Calculated properties

Calculations on silver scandium tin oxide (AgScSnO4) [I-4] with HSE06 yield an effective mass of electrons of 0.55 mₑ.
With HSE06, we obtain for Ag9Cu intermetallic [P4/mmm] an atomic volume of 17 Å3/atom.
Calculations on CdZn3Se3Te [Cm] (+3% uniaxial strain along [001]) with PBEsol yield a strain energy of 4.042 meV atom⁻¹ and a uniaxial stress σ (positive in tension) of 1.746 GPa.
Calculations on barium bismuth oxide (BaBi2O4) [C2/m] (at 6 GPa) with rVV10 (remark: without LO-TO splitting) yield a highest optical phonon frequency at Γ of 626 cm^-1.
With PBEsol+DMFT, we obtain for Mg4Rh3Ir intermetallic [R-3m] a largest persistent d-electron local moment in the paramagnet of 0.063 μ_B, a largest instantaneous d-shell magnetic moment of 1.007 μ_B and a mass enhancement factor of 1.095.
Calculations on MgAlIn2 intermetallic [F222] with PBEsol yield a DOS within ~0.4 eV of E_F of 0.409 states/eV per atom, a highest Γ-point phonon frequency of the simulation cell of 209.6 cm^-1 and a mixing enthalpy with respect to I4/mmm MgIn3 and I4/mmm MgAl3 of 55.55 meV atom⁻¹.
With r²SCAN, we obtain for YAgGe2S4 [P2/m] (remark: without LO-TO splitting) a highest optical phonon frequency at Γ of 294 cm^-1.
With AM05, we obtain for strontium calcium phosphide (SrCa2P2) [P-3m1] a lowest optical phonon frequency at Γ (imaginary shown as negative) of 109.7 cm^-1.
Calculations on Pb3TeSe8 [R-3m] with HSE06 (remark: doubtful: it includes the strain energy of another functional's geometry) yield a formation energy of 0.0 eV atom⁻¹.
With r²SCAN, we obtain for Sc2HfC2 [Immm] a DOS within ~0.4 eV of E_F of 0.342 states/eV per atom.
Calculations on MoIrAl intermetallic [Imma] with HSE06 yield an atomic volume of 14 Å3/atom.
With PET-OMat-S (machine-learned potential), we obtain for lanthanum yttrium oxide (LaYO3) [P-3m1] (at 2.5 GPa) a Tr(κ_L)/3 at room temperature of 2.868 W/(m K), a κ_ph(300 K) perpendicular to the c axis of 2.945 W/(m K), a κ_ph ∥ c at room temperature of 2.714 W/(m K) and an isotopically pure lattice thermal conductivity κ_pure at room temperature, averaged over x, y and z of 2.869 W/(m K).
With PBEsol, we obtain for nickel silver telluride (NiAgTe) [F-43m] a formation energy of 0.0 eV atom⁻¹.
With PET-OMat-S (machine-learned potential), we obtain for TaCoRh [C2/m] an atomic volume of 14 Å3/atom.
Calculations on Al [Im-3m] with r²SCAN yield a DOS within ~0.2 eV of E_F of 0.392 states/eV per atom, a free-carrier plasma energy averaged over all directions of 13.61 eV, a directionally averaged resistivity–mean free path product of 4.598 10⁻¹⁶ Ω m² and an energy relative to the face-centred cubic (fcc) structure of 119.9 meV atom⁻¹. In the lab, Al (Fm-3m) shows a plasma energy of 12.5 eV (Drude fit to optical data) and a product of resistivity and mean free path of 7.6 10⁻¹⁶ Ω m² (single crystal, by Fuchs' model, residual resistivity against thickness).
Calculations on Al4AsSbBi2 [P2/m] (at 1.5 GPa) with LDA yield a DOS within ~0.2 eV of E_F of 0.429 states/eV per atom.
With DD-PBE0, we obtain for Al2BNP2 [Cm] a theoretical band-gap energy of 1.0 eV.
With PET-OMat-S (machine-learned potential), we obtain for NbRu7 intermetallic [Cmm2] a lowest optical phonon frequency at Γ (imaginary shown as negative) of 110.8 cm^-1.
Calculations on osmium silver oxide (OsAgO4) [I-4] with PBEsol (remark: without LO-TO splitting) yield a highest optical phonon frequency at Γ of 874 cm^-1.
With LDA, we obtain for TiNbCu3Al intermetallic [Amm2] (on the lattice of TiNbRu3Al) a DOS within ~0.2 eV of E_F of 0.955 states/eV per atom.
Calculations on potassium calcium telluride (K2CaTe2) [Ibam] with r2SCAN+SOC yield an atomic volume of 43 Å3/atom.
With HISS, we obtain for potassium scandium selenide (KScSe2) [R-3m] a theoretical band-gap energy of 2.8 eV.
With r²SCAN, we obtain for silver copper bromide (AgCu2Br4) [I-4] (on the lattice of AgCu2I4) a lowest optical phonon frequency at Γ (imaginary shown as negative) of 36.93 cm^-1.
With HSE06, we obtain for NaLi2Zr3Rh3Sn3 [Imm2] (at 12 GPa) a theoretical direct gap E_g,dir of 1.989 eV.
With r²SCAN, we obtain for Ba2ZnSeO6 [Fm-3m] a formation energy of -1.9 eV atom⁻¹.
Calculations on Pt2Au3 intermetallic [R-3m] with EAM (force field) (remark: without LO-TO splitting) yield a highest optical phonon frequency at Γ of 153 cm^-1.
With r²SCAN, we obtain for B3GaSb4 [P3m1] a theoretical band-gap energy of 0.0 eV.
Calculations on Ge2BiInTe5 [Cm] with LDA (remark: doubtful: it includes the strain energy of another functional's geometry) yield a formation energy of -0.1 eV atom⁻¹.
With PET-OMat-S (machine-learned potential), we obtain for titanium aluminum carbide (Ti2AlC) [R-3m] an E − E(P63/mmc) of 31.14 meV atom⁻¹.
Calculations on indium gallium arsenide (In5GaAs6) [P31m] with r²SCAN yield a volumetric mass density of 5.511 g/cc, a mean distance to the closest neighbouring atom of 2.565 Å, a lattice constant a of 7.372 Å, a c-axis length of 6.999 Å and an average As-site bond length (4 nearest neighbors) of 2.614 Å.
With r²SCAN, we obtain for KRbLaYTe4 [P2/m] (+0.8% biaxial strain in the (001) plane) (remark: without LO-TO splitting) a highest optical phonon frequency at Γ of 161 cm^-1.
Calculations on YAu2In intermetallic [Fm-3m] (on the lattice of ZrAu2In) with HSE06 yield a theoretical band-gap energy of 0.0 eV.